| formula | symmetry | case | method | result | experimental value |
|---|---|---|---|---|---|
| Cu3Si (tricopper silicide) | Fm-3m, #225 | - | PBE | ΔHf 0.0 eV atom⁻¹ | Cu3Si (phase not stated): formation enthalpy = -13.6 kJ/mol |
| D022 tantalum trialuminide | - | - | SevenNet-0 (machine-learned potential) | volume per atom 16 Å3/atom | volume = 15.75 Å³/atom (293 K, diffraction) |
| CuZn6O7 | R3m, #160 | - | MACE-MPA-0 (machine-learned potential) | stiffness matrix element C44 28.14 GPa | - |
| Ge4SSe2Te | Pm | +2% biaxial strain in the (001) plane | LDA | calculated Eg^dir 0.723 eV | - |
| PtS2 (platinum disulfide) | - | atomically thin sheet | PBEsol | VBM depth below vacuum 6.4 eV | - |
| BiAs3Se3Te3 | - | atomically thin sheet, lattice fixed to that of BiSb3Se3Te3 | r2SCAN | calculated VBM–CBM gap 0.7 eV | - |
| C15 TiCo2 | - | -3% axial strain in the [001] direction | SevenNet-0 (machine-learned potential) | volume per atom 12 Å3/atom | unstrained TiCo2 (Fd-3m): volume = 12.55 Å³/atom (diffraction) |
| BaSrTi2O6 (BST50) | Pm, #6 | - | PBEsol | shortest center-to-vertex distance in the Ti coordination polyhedron 1.887 Å; longest Ti bond length in the first coordination shell 2.076 Å | - |